crystal & space group & theory & remark & result & experiment \\
\hline
K$_2$FeGe$_3$Se$_8$ & P2$_1$, monoclinic & revPBE & it relaxed far from the starting structure & lattice parameter a 7.693 Å; b-axis length 13.798 Å; c 18.226 Å; crystallographic angle β 97.13 deg & - \\
wolframite-type MnMoO4 & P2/c & PBE0 & - & lattice parameter a 4.812 Å; b-axis length 5.794 Å; c 4.930 Å; crystallographic angle β 90.64 deg & - \\
Ti$_3$AlC$_2$ MAX phase & - & RPBE & - & lattice parameter a 3.098 Å; c 18.798 Å & a = 3.079, c = 18.589 Å (polycrystal, Rietveld refinement) \\
spinel MgCr$_2$O$_4$ & - & DFT (PBEsol) & - & lattice parameter a 8.294 Å & a = 8.336 Å (powder X-ray diffraction of crushed crystal) \\
ZnSeO3 & Pbca & r2SCAN+D3 & - & lattice parameter a 6.183 Å; b-axis length 11.991 Å; c 7.127 Å & a = 6.225, b = 11.976, c = 7.188 Å (diffraction, on the paper's own axes) \\
HoIr & Pm$\bar{3}$m, cubic & PBE+D3 & - & lattice parameter a 3.372 Å & a = 3.383 Å (CsCl type) \\
CeRh$_3$ & Pm$\bar{3}$m, cubic & SCAN & - & lattice parameter a 4.016 Å & a = 4.012 Å (Cu3Au type) \\
Bi$_6$Cu$_3$S$_{10}$I & Pnma, orthorhombic & revPBE+D3 & - & lattice parameter a 17.157 Å; b-axis length 3.941 Å; c 26.850 Å & a = 17.476, b = 4.008, c = 27.391 Å (296 K, diffraction, on the paper's own axes) \\
Na$_2$CdGe$_2$S$_6$ & Cc, monoclinic & vdW-DF3-opt2 & - & lattice parameter a 7.241 Å; b-axis length 12.658 Å; c 11.585 Å; crystallographic angle β 98.39 deg & - \\
tetragonal BiOI & P4/nmm, tetragonal & HSE06+D3 & - & lattice parameter a 3.945 Å; c 8.944 Å & a = 3.984, c = 9.128 Å (tetragonal) \\
LaAu$_2$Ge$_2$ & I4/mmm, tetragonal & B3LYP & - & lattice parameter a 4.614 Å; c 10.451 Å & a = 4.422, c = 10.45 Å (ThCr2Si2-type tetragonal, 300 K, powder XRD) \\
Fe$_2$MnGa & Fm$\bar{3}$m, cubic & revTPSS & - & lattice parameter a 5.611 Å & - \\
Ba$_2$HgS$_5$ & Pnma, orthorhombic & HSEsol & - & lattice parameter a 12.071 Å; b-axis length 8.597 Å; c 8.311 Å & a = 12.19, b = 8.677, c = 8.371 Å (293 K, diffraction, on the paper's own axes) \\
CsCl-type YAg & - & HSE06 hybrid DFT & - & lattice parameter a 3.645 Å & a = 3.62 Å (CsCl type, 298 K) \\
Cs$_2$Hg$_6$S$_7$ & P4$_2$nm, tetragonal & B3LYP & - & lattice parameter a 14.553 Å; c 4.307 Å & a = 13.958, c = 4.159 Å (tetragonal) \\
2MC-Sb$_5$O$_7$I & - & SCAN & - & lattice parameter a 6.844 Å; b-axis length 12.834 Å; c 13.596 Å; crystallographic angle β 121.02 deg & - \\
CsBiGeS$_4$ & P2$_1$/c, monoclinic & r2SCAN+D3 & - & lattice parameter a 6.556 Å; b-axis length 6.858 Å; c 19.046 Å; crystallographic angle β 111.48 deg & - \\
orthorhombic Ag$_8$SiS$_6$ & - & vdW-DF3-opt2 & it relaxed far from the starting structure & lattice parameter a 15.015 Å; b-axis length 7.401 Å; c 10.509 Å & a = 15.024, b = 7.428, c = 10.533 Å (diffraction, on the paper's own axes) \\
chalcopyrite CdSnAs$_2$ & I$\bar{4}$2d, tetragonal & HSE06 hybrid DFT & - & lattice parameter a 6.163 Å; c 11.995 Å & a = 6.093, c = 11.936 Å (chalcopyrite, 300 K) \\
Cu$_3$CdTi$_4$O$_{12}$ & Im$\bar{3}$, cubic & HSEsol & - & lattice parameter a 7.312 Å & a = 7.39 Å (diffraction) \\
K2WO4 & C2/m & optB86b-vdW & - & lattice parameter a 12.353 Å; b-axis length 6.070 Å; c 7.527 Å; crystallographic angle β 115.58 deg & a = 12.39, b = 6.105, c = 7.56 Å (crystal structure determination, on the paper's own axes) \\
Ba$_6$SbB$_3$S$_{12}$ & P2$_1$/c, monoclinic & rev-vdW-DF2 & - & lattice parameter a 12.868 Å; b-axis length 21.056 Å; c 8.356 Å; crystallographic angle β 101.54 deg & - \\
L10 PtHg & - & MS2 & - & lattice parameter a 2.962 Å; c 3.888 Å & a = 2.971, c = 3.825 Å (diffraction) \\
orthorhombic ZnSiN$_2$ & Pna2$_1$, orthorhombic & HSE06 hybrid DFT & - & lattice parameter a 5.237 Å; b-axis length 6.262 Å & a = 5.246, b = 6.28, c = 5.022 Å (powder XRD, on the paper's own axes) \\